Calculated properties

KNO in Cmce by r2SCANh -> calculated E_g (direct) 3.97 eV, density 2.05 g cm⁻³, energy above the lowest-energy combination of other phases 56 meV/atom
Ta2NiC in P4/nmm by r2SCAN -> total magnetic moment per atom 0.0 μB per atom
tetragonal KMgP in #129 by r2SCAN -> bulk modulus K 33 GPa
cubic LiBC in #216 by HSE06 -> calculated energy gap 2.7 eV
BaSr3Nb2Mo2O12 in P222 by r2SCAN -> site magnetic moment (max.) 1.17 Bohr magnetons, saturation magnetization 0.00 T, energetic preference for ferromagnetism over the lowest-lying alternative ordering -288 meV per magnetic atom
cubic Lu₄Ta₃Os₉ in #221 by r2SCAN -> ΔE_f -0.2 eV atom⁻¹
devitrite (Na₂Ca₃Si₆O₁₆) by r2SCAN -> total magnetic moment per atom 0.0 μB per atom
orthorhombic Cs₃CoFeO₅ in #40 by r2SCAN+U -> density 4.44 g cm⁻³, energy above the lowest-energy combination of other phases 41 meV/atom
orthorhombic LiScTiO₄ in #63 by r2SCAN -> density 3.38 g cm⁻³, energy above the lowest-energy combination of other phases 63 meV/atom, cohesive energy per atom 6.35 eV atom⁻¹
trigonal Bi₄FeSe₄ in #164 by r2SCAN -> volume 29 Å³ per atom
monoclinic PdTa₂S₆ in #12 by r2SCAN -> volume 21 Å³ per atom [expt.: volume 19.25 Å³/atom (diffraction)]
La2Se3 in P-3m1 by the Wannier-Mott model (on r2SCAN's masses and permittivity) -> calculated binding energy of the exciton associated with the optical gap 0.07 eV
orthorhombic Li₂Tl₂GeTe₄ in #42 by r2SCAN+rVV10 -> ΔE_f -0.5 eV atom⁻¹
rhombohedral HgIn₂Te₂ in #166 by r2SCAN+rVV10 -> ΔE_f -0.2 eV atom⁻¹
tetragonal LiTiF₄ in #88, element: Li by r2SCAN+U -> calculated band gap after complete Li removal 4.31 eV
alpha-La₂S₃ by DD-r2SCANH with spin-orbit coupling -> calculated energy gap 2.0 eV [expt.: La2S3 (phase not stated): band gap 3.0 eV]